First-principles data

- B2 RuAl (Pm-3m), +4.5% shear strain between [001] and [110]: HSEsol calculated energy band gap 0.00 eV [experiment: unstrained RuAl (Pm-3m): band gap 0 eV (metallic, no gap)]
- ordered AlP<sub>0.4</sub>As<sub>0.2</sub>Sb<sub>0.4</sub> (I-4m2): r²SCAN calculated energy band gap 1.13 eV